Computed values

InGaSSe [P3m1], +3% biaxial strain in the (0001) plane
functional: PBE+D3(BJ)
εzz (z normal to the (0001) plane): -2.301 %

La2TiCoO6 [Fm-3m, cubic], at 8 GPa
functional: PBEsol+U
computed VBM–CBM gap: 0.00 eV

LiCuSn2 [P-3m1, trigonal]
functional: GGA-PBE
a-axis lattice constant: 4.236 Å
c-axis lattice parameter: 5.506 Å
crystal density: 5.975 g/cm³
mean NN distance: 2.700 Å

AgCrSSe [R3m, rhombohedral]
functional: SCAN
remark: doubtful: it includes the strain energy of another functional's geometry
formation energy per atom: -0.68 eV per atom

Ca2ZrTiO6 [Pmm2, orthorhombic]
functional: r2SCAN meta-GGA
computed Eg (direct): 3.510 eV

CuZn3O4 [Cm, monoclinic]
functional: GGA-PBEsol
formation energy per atom: -1.17 eV per atom

Y2HfGeO7 [Cm, monoclinic], at 2.5 GPa
functional: r2SCAN meta-GGA
a-axis lattice constant: 25.73 Å
b: 3.605 Å
c-axis lattice parameter: 5.788 Å
crystal density: 6.716 g/cm³
mean NN distance: 1.964 Å
shortest Ge nearest-neighbour distance: 1.724 Å

LaTaO4 [P21/c]
functional: HSE06 hybrid DFT
computed Eg (direct): 4.248 eV

delta′-NbN, at 15 GPa
functional: vdW-DF-cx
mean atomic volume: 10.2 Å³ per atom
experiment: NbN (P63/mmc) at ambient pressure: volume 10.55 Å³/atom (diffraction)

CdZn2S3 [P3m1, trigonal], +1.2% biaxial strain in the (0001) plane
functional: GGA-PBE
εzz (z normal to the (0001) plane): -0.773 %

La2PtGeO6 [R-3, rhombohedral]
functional: GGA-PBEsol
mean atomic volume: 12.6 Å³ per atom

TiAg [P4/nmm, tetragonal]
functional: GGA-PBEsol
density of states within about 0.2 eV of the Fermi energy: 0.560 states/eV per atom
avg. Fermi velocity vF: 4.152 10⁵ m/s

Ga2AlBAs4 [P3m1, trigonal], -1.5% uniaxial strain along [1-100]
functional: GFN1-xTB (tight binding)
remark: without LO-TO splitting
highest Γ-point phonon frequency: 598 cm^-1

AlB3N2P2 [R3m, rhombohedral], at 6 GPa
functional: GFN1-xTB (tight binding)
remark: doubtful: the gap is so narrow that the bands may be inverted
hole effective mass mh* harmonically averaged over directions: 0.336 m0

Ti2GaAl [P4/mmm], +2.25% biaxial strain in the (001) plane
functional: GGA-PBE
lowest zone-centre optic mode frequency (negative when imaginary): 152.0 cm^-1

hcp Co [P63/mmc, hexagonal]
functional: GGA-PBEsol
bulk modulus B: 244 GPa
experiment: bulk modulus 196 GPa (hcp, extrapolated to 0 K)

AlCu [P-6m2], -1% uniaxial strain along [1-100]
functional: PET-MAD-S 1.6 (machine-learned potential)
E_strain: 0.597 meV/atom
axial stress under uniaxial loading (tensile positive): -1.380 GPa

WS2, two-dimensional crystal, -2% biaxial strain in its plane
functional: GGA-PBE
conduction band minimum below the vacuum level: 3.69 eV

YGe2SbTe5 [P3m1, trigonal]
functional: rev-vdW-DF2
mean atomic volume: 30.3 Å³ per atom

GeSiN2O [Cm, monoclinic], -1% uniaxial strain along [100]
functional: HSE06@PBE
computed Eg (direct): 4.948 eV

RhCo [P63/mmc, hexagonal]
functional: PW91
density of states within about 0.4 eV of the Fermi energy: 1.359 states/eV per atom
spin polarisation near the Fermi level: -19.00 %
highest spin moment of any atom: 1.792 Bohr magnetons

Ni2NBr [P-4m2], on the lattice of Ni2NCl
functional: GGA-PBEsol
density of states within about 0.2 eV of the Fermi energy: 0.758 states/eV per atom
avg. Fermi velocity vF: 1.922 10⁵ m/s

PtAs2 [Pa-3, cubic]
functional: GGA-PBE
lowest zone-centre optic mode frequency (negative when imaginary): 97.39 cm^-1

ordered Hf0.5Zr0.5O2 [Pc, monoclinic]
functional: MACE-MPA-0 (machine-learned potential)
formation energy per atom: -3.61 eV per atom